Simulation summary

CaGe₄HfRu₄ in C2/m was studied in MACE-MPA-0 (machine-learned potential), where its atomic volume equals 17.6 A^3/atom.

Within LDA+SOC, AsCNb₂ MAX phase in P6₃/mmc ((0001) plane strained biaxially by -1.2%) is found to have a calculated band gap Eg of 0.00 eV. As measured, unstrained AsCNb2 (P63/mmc) has a band gap of 0 eV (a metal, no gap).

Ga₂Sr in P6/mmm was studied in PBEsol, where its atomic volume equals 25.0 A^3/atom.

Within PBE, Mg₃O₄Zn in R3̄m is found to have an enthalpy of formation of -2.34 eV per atom.

GaS in R-3m (-2.4% biaxial strain in the (0001) plane) was studied in r2SCAN+rVV10, where its frequency of the lowest Γ-point optical mode (negative values denote imaginary frequencies) equals 75.49 cm-1.

Within MACE-MPA-0 (machine-learned potential), Mg3CdZn2O6 in Cm (+3% uniaxial strain along [010]) is found to have an energy relative to the unstrained structure of 3.595 meV/atom and a σ (uniaxial, tension positive) of 2.910 GPa.

CdS₅Zn₄ in I4̄m2 was studied in r2SCAN (remark: doubtful: it includes the strain energy of another functional's geometry), where its enthalpy of formation equals -0.93 eV per atom.

weberite CoF₇GaNa₂ was studied in PBE+U, where its magnetization M equals 0.27 μB/atom.

BiO₆Pb₂Ta in Pmm2 was studied in PBE, where its atomic volume equals 17.7 A^3/atom.

Within SevenNet-l3i5 (machine-learned potential), Co₃Fe₅Ni₂ in Cmmm (+2% biaxial (001) strain at constant perpendicular cell length) is found to have an energy relative to the unstrained structure of 14.04 meV/atom and a half-trace of the in-plane stress tensor (compression negative) of 9.792 GPa.

In3GaN4 in P3m1 (-0.5% biaxial strain in the (0001) plane) was studied in PET-OMat-S (machine-learned potential), where its atomic volume equals 14.9 A^3/atom.

Within MACE-MPA-0 (machine-learned potential), O₄TiZr in Pc is found to have an enthalpy of formation of -3.34 eV per atom. As measured, O4TiZr (Pbcn) has a formation enthalpy of -2024.1 kJ/mol (298 K).